* BaPbTi2O6 (Pmm2), at the lattice parameters of BaPbZr2O6: GGA-PBEsol (remark: doubtful) harmonic average of the effective mass of holes over crystal directions 1.251 m_e
* YAu2Tl (Fm-3m), at p = 0.5 GPa: PET-OMat-S (machine-learned potential) lowest ω_opt(Γ) (< 0 if imaginary) 58.36 cm-1
* Fe3Co2Ni (P4/mmm): MACE-MPA-0 (machine-learned potential) cell volume per atom 11.7 A^3/atom
* TiNbW2Co8 (P3m1), (11-20) plane strained biaxially by +1.5%: GGA-PBEsol a 4.685 Å, lattice parameter c 7.671 Å, density ρ 11.31 g/cm^3, average nearest-neighbor distance 2.430 Å, shortest bond length from Ti to its first coordination sphere 2.701 Å, largest Ti–ligand distance in the first coordination shell 2.895 Å
* La4AgAuCu2Se8 (P2): GGA-PBEsol a 7.578 Å, cell length b 6.434 Å, lattice parameter c 7.683 Å, density ρ 7.178 g/cm^3, average nearest-neighbor distance 2.595 Å, lattice angle β of the conventional cell 90.23 deg
* Si7Ge (P-43m): GFN1-xTB (tight binding) cell volume per atom 22.3 A^3/atom
* lanthanum yttrium oxide (P3m1), +2% [0001] uniaxial strain: GGA-PBEsol (remark: doubtful) harmonic average of the effective mass of holes over crystal directions 1.711 m_e
* SrCaAl2O6 (P4/mmm), at p = 9 GPa: GGA-PBE cell volume per atom 10.4 A^3/atom
* niobium disulphide (P-3m1): PBE+D3(BJ) density ρ 4.779 g/cm^3, average nearest-neighbor distance 2.467 Å, a 3.317 Å, lattice parameter c 5.724 Å, mean bond length between the Nb site and its 6 nearest neighbours 2.467 Å; vs measured: NbS2 (P-3m1): a = 3.42, c = 5.938 Å (film, 293 K, synchrotron powder XRD); NbS2 (R3m): density = 4.54 g/cm³
* ordered NbW0.5Mo0.5 (Cmm2), -0.8% [100] uniaxial strain: PET-MAD-S 1.6 (machine-learned potential) E_strain 0.686 meV/atom, stress along the uniaxial loading direction (positive for tension) -1.631 GPa
* trigonal selenium: PBE+D3(BJ) lowest ω_opt(Γ) (< 0 if imaginary) 125.2 cm-1
* Ce4AuPdCu2 (Pmmm): PET-OMat-S (machine-learned potential) bulk elastic modulus 64 GPa